| Formula | Symmetry | System | Functional | Remark | Calculated band gap E_g [eV] | experiment |
|---|---|---|---|---|---|---|
| Li2TaNbO6 | R3 | +3.6% biaxial strain in the (0001) plane, other dimensions held | HSE06@PBE | - | 5.33 | - |
| Al₂AsSb | R3m, No. 160 | - | PBEsol+D3(BJ) | - | 0.59 | - |
| IrSrBaO₄ | I4mm, No. 107 | - | LAK | - | 0.00 | - |
| AlIn₃Sc₂N₆ | Pmmm, No. 47 | - | DFT-r2SCAN | - | 1.30 | - |
| CaGe₂O₅ | P1̄, No. 2 | +3% [010] uniaxial strain | HSE06@PBE | - | 4.01 | - |
| PbZnSSe | P3m1 | +3% uniaxial strain along [0001], other dimensions held | r²SCAN+rVV10 | - | 0.80 | - |
| SOD-magnesium monoxide | - | - | DFT-PBE | - | 2.96 | MgO (rock salt, Fm-3m): band gap 7.83 eV |
| Sc2InGaO6 | R3 | -0.75% uniaxial strain along [11-20] | DFT-PBEsol | - | 3.02 | - |
| Sn₃SiO₈ | R3̄, No. 148 | biaxially strained by +3% in the (101̄0) plane, cell otherwise fixed | HSE06@PBE | - | 1.40 | - |
| Be2YN2Cl | P-6m2 | - | GW (G0W0 from PBE) | - | 2.63 | - |
| ZrO2 | P42/nmc | -3.6% biaxial strain in the (001) plane, other dimensions held | DFT-HSE06 | - | 5.97 | unstrained ZrO2 (tetragonal, P42/nmc): band gap 5.8 eV |
| Mo2SSe2Te | Pm | -3% uniaxial strain along [010], other dimensions held | rev-vdW-DF2 | - | 0.63 | - |
| B2 PtTi | Pm3̄m, No. 221 | at 6 GPa | AM05+SOC | - | 0.00 | - |
| CaPb₂I₆ | P3m1, No. 156 | (0001) plane strained biaxially by +0.75% | HSE06@PBE | - | 2.96 | - |
| Zn₂Mg₃S₅ | Immm, No. 71 | - | HSE06@PBE | - | 2.32 | - |
| Ga₃Al₂As₄Bi | R3m, No. 160 | - | DFT-HSE06 | doubtful: the step to a band edge, which was taken from another method's bands, may not hold here | 0.00 | - |